How well do first-principles methods describe La7Rh3 (P63mc)?

Band gap. Measurements give 0 eV (D10_2, a metal, no gap). Calculations give 0.00 eV with AM05, 0.00 eV with PBE, 0.00 eV with PBEsol, 0.00 eV with HSE03, 0.00 eV with r²SCAN and 0.00 eV with LDA.

Lattice constant c. Experiment gives 6.505 Å (polycrystal, 295 K, powder X-ray diffraction) and 6.434 Å (D10_2 type, X-ray diffraction). Calculations give 6.649 Å with r²SCAN and 6.603 Å with PBE.

Electron-phonon coupling. In the lab it is 0.64 (by McMillan's formula, McMillan formula from Tc and heat-capacity Debye temperature). Calculations give 0.87 with r²SCAN.